Computed values

Q: What does rev-vdW-DF2 give for GaAlO₃ (space group Cm, monoclinic) (uniaxial ε_[001] = +3%, ε⊥ = 0)?
A: The calculated band gap is 2.83 eV.
Measurements on GaAlO3 (alloy, R-3c) find a band gap of 6.45 eV (film, XPS energy-loss onset).

Task: estimate the HSE06 result for Hf₂GeSiSe₂ (space group P-4m2, tetragonal).
Answer: calculated band gap 0.00 eV